DFT results

Calculations on monoclinic Mg₂BeSe₃ (Cc) with PBEsol yield a lowest zone-center optical phonon frequency (negative if imaginary) of 61.51 cm^-1.

With PET-MAD-S 1.6+D3(BJ) (machine-learned potential), we obtain for trigonal In₈P₄As₃Sb (P3m1) an average volume per atom of 27 Å³/atom.

Calculations on tetragonal CuAlCl₄ (I-4) with PBEsol yield an average volume per atom of 25 Å³/atom. As measured, CuAlCl4 (Pna21) has a volume of 25.06 Å³/atom (293 K, diffraction).

Calculations on monoclinic Tl₂PbI₄ (C2/m) with HSE06 (remark: doubtful: it relaxed to a cell whose proportions differ from the given one's by over 8%) yield a heat of formation of -0.8 eV per atom.

Calculations on hexagonal Ti₃Ir₂NiAl₃ (P-62m) with optB88-vdW yield a near-Fermi-level density of states (DOS, window half-width ≈ 0.2 eV) of 0.347 states/eV per atom.

With LDA, we obtain for orthorhombic Ca₂NiPd (Immm) a near-Fermi-level density of states (DOS, window half-width ≈ 0.4 eV) of 0.434 states/eV per atom.

With HSE06+D3, we obtain for triclinic SO₂ (P1) a calculated energy band gap of 4.5 eV.

With optB88-vdW, we obtain for orthorhombic CuGaO₂ (Pna2₁) (remark: doubtful: it includes the strain energy of another functional's geometry) a heat of formation of -1.4 eV per atom.